DFT results

YPd2Sn (space group Fm-3m), at 7.5 GPa by r2SCAN -> a 6.630 Å, ρ_calc 9.584 g cm⁻³, mean distance to the closest neighbouring atom 2.871 Å, shortest Pd–neighbor distance in the first coordination shell 2.871 Å, first-shell Pd bond distance (max.) 2.871 Å, dilatation ΔV/V -5.339 % [observed: YPd2Sn (Fm-3m) at ambient pressure: a = 6.716 Å (polycrystal, powder X-ray diffraction)]
K2CdSnS4 (space group C2) by r2SCAN -> a 9.609 Å, b-axis length 8.916 Å, lattice parameter c 7.185 Å, ρ_calc 3.168 g cm⁻³, mean distance to the closest neighbouring atom 2.612 Å, β (conventional cell) 131.8 deg [observed: K2CdSnS4 (monoclinic): density 3.209 g/cm³ (X-ray density)]
InAl2S3 (space group C2/m, No. 12) by r2SCAN+D3(BJ) -> a 16.90 Å, b-axis length 3.623 Å, lattice parameter c 9.480 Å, ρ_calc 3.109 g cm⁻³, mean distance to the closest neighbouring atom 2.329 Å, β (conventional cell) 102.8 deg
NaBrF2 (space group P63/mmc), at 16 GPa by r2SCAN -> a 3.329 Å, lattice parameter c 11.49 Å, ρ_calc 4.243 g cm⁻³, mean distance to the closest neighbouring atom 1.988 Å, shortest F–neighbor distance in the first coordination shell 1.939 Å, first-shell F bond distance (max.) 1.939 Å
PbZn3S2Se2 (space group Cmm2, No. 35) by HSE06 -> a 7.879 Å, b-axis length 9.055 Å, lattice parameter c 5.437 Å, ρ_calc 5.354 g cm⁻³, mean distance to the closest neighbouring atom 2.445 Å, average distance from S to its 3 nearest neighbors 2.358 Å
Sc2Se2Te (space group Immm) by r2SCAN -> a 3.984 Å, b-axis length 5.376 Å, lattice parameter c 12.67 Å, ρ_calc 4.595 g cm⁻³, mean distance to the closest neighbouring atom 2.742 Å
TaNb2W3 (space group P4/mmm, No. 123) by r2SCAN -> a 3.225 Å, lattice parameter c 9.688 Å, ρ_calc 15.14 g cm⁻³, mean distance to the closest neighbouring atom 2.793 Å, average distance from W to its 8 nearest neighbors 2.794 Å
HfZrAl4 (space group F-43m, No. 216) by r2SCAN -> a 7.467 Å, ρ_calc 6.026 g cm⁻³, mean distance to the closest neighbouring atom 2.791 Å
In4N2PAs (space group Pm, No. 6) by r2SCAN -> a 6.469 Å, b-axis length 3.854 Å, lattice parameter c 6.712 Å, ρ_calc 5.886 g cm⁻³, mean distance to the closest neighbouring atom 2.284 Å, β (conventional cell) 90.05 deg
BaSrS2O8 (space group R-3), at 5 GPa by HSE06 -> a 5.061 Å, lattice parameter c 22.05 Å, ρ_calc 4.248 g cm⁻³, mean distance to the closest neighbouring atom 1.667 Å, shortest Ba–neighbor distance in the first coordination shell 2.797 Å, first-shell Ba bond distance (max.) 2.934 Å
TaGa (space group Cmcm) by r2SCAN -> a 3.499 Å, b-axis length 9.893 Å, lattice parameter c 3.737 Å, ρ_calc 12.87 g cm⁻³, mean distance to the closest neighbouring atom 2.517 Å
Sn2BiNbO6 (space group R3, No. 146) by r2SCAN+rVV10 -> a 5.544 Å, lattice parameter c 19.83 Å, ρ_calc 5.996 g cm⁻³, mean distance to the closest neighbouring atom 2.061 Å
VPtAl (space group F-43m, No. 216) by HSE06 -> a 5.833 Å, ρ_calc 9.137 g cm⁻³, mean distance to the closest neighbouring atom 2.526 Å, average distance from V to its 4 nearest neighbors 2.526 Å
ZrPd5 (space group Cmmm) by r2SCAN -> a 4.004 Å, b-axis length 11.75 Å, lattice parameter c 4.003 Å, ρ_calc 10.99 g cm⁻³, mean distance to the closest neighbouring atom 2.783 Å
BaCu2GeS3Se (space group P1, No. 1), +2% biaxial strain in the (100) plane by r2SCAN -> a 6.178 Å, b-axis length 6.390 Å, lattice parameter c 6.415 Å, ρ_calc 4.511 g cm⁻³, mean distance to the closest neighbouring atom 2.397 Å, shortest S–neighbor distance in the first coordination shell 2.235 Å
DyTi2Co2 (space group Fmmm, No. 69) by PBEsol -> a 5.777 Å, b-axis length 5.786 Å, lattice parameter c 9.735 Å, ρ_calc 7.676 g cm⁻³, mean distance to the closest neighbouring atom 2.491 Å, average distance from Dy to its 16 nearest neighbors 3.140 Å